compound; symmetry; system; functional; remark; result; experiment
PdSn5; Fmmm; Au substituting for Pd, 1 in 4; DFT (PBEsol); -; density of states within about 0.4 eV of the Fermi energy 0.438 states/eV per atom; -
Zr5Rh4Cu; P4/mmm; -; PET-OMAD-S (machine-learned potential); -; bulk modulus K 153 GPa; -
6H-SiC; -; C-site Ge (site 1 of 3), 16.7% Ge; hybrid DFT (HSE06); -; calculated energy of the lowest unoccupied state relative to the highest occupied state 0.000 eV; -
RbSnCl2I; P-1, triclinic; neutral Rb interstitial, 30-atom cell, from the pure elements; DFT (PBEsol); -; E_f -0.54 eV; -
Ba3CaRu2O9; P-3m1, trigonal; Ru-site Cu, 25% Cu; vdW-DF2; doubtful: a missing or small moment may come from starting with too little spin, or none; "density of states within about 0.4 eV of the Fermi energy 0.731 states/eV per atom; net μ_spin per cell 0.015 μ_B; largest atomic spin magnetic moment 0.010 μ_B"; -
Ti6Ru7Al16; Fm-3m; neutral Al vacancy (13-fold site), 29-atom cell; DFT (r2SCAN); -; density of states within about 0.4 eV of the Fermi energy 0.560 states/eV per atom; -
Sr2H3NO6; P-62m, hexagonal; -; HLE17; -; "calculated maximum gap around the Fermi energy 3.109 eV; calculated energy of the lowest unoccupied state relative to the highest occupied state 3.109 eV"; -
Mg4Pd6SnPb; C2/m, monoclinic; -; PET-OMAD-S (machine-learned potential); -; heat of formation -0.62 eV per atom; -
AgCu2AuSn2; Cmcm; (010) surface, 6.3 Å film; DFT (PBEsol); -; surface energy σ 0.66 J/m²; -
LaRhSn3; I4mm; neutral La vacancy, 25-atom cell; GAM; -; density of states within about 0.4 eV of the Fermi energy 0.542 states/eV per atom; -
Eu2H3Br(11-20) surface; P-3m1, trigonal; 4.0 Å film; DFT (r2SCAN); doubtful: it includes the strain energy of another functional's geometry; surface energy σ 0.55 J/m²; -
ordered ScHf0.25Zr0.75IrCo; P-43m, cubic; -; TASK; -; "density of states within about 0.4 eV of the Fermi energy 0.312 states/eV per atom; degree of spin polarisation around EF 58.26 %; largest atomic spin magnetic moment 1.585 μ_B"; -
Mn2CoZn(110) surface; P4mm, tetragonal; 6.0 Å film; DFT (r2SCAN); -; magnetization M 2.05 μB per atom; -
MgY4Ag5; P4/mmm; neutral Ag vacancy (site 3 of 3), 40-atom cell, from the pure elements; r2SCAN+D3(BJ)-ATM; -; E_f 1.42 eV; -
YPtAg2; I4/mmm; (100) surface, 4.0 Å film; DFT (PBEsol); -; surface energy σ 1.42 J/m²; -
NiCl2; P63mc, hexagonal; -; rVV10; -; atomic volume 20.0 Å³ per atom; NiCl2 (R-3m): volume = 20.31 Å³/atom (diffraction)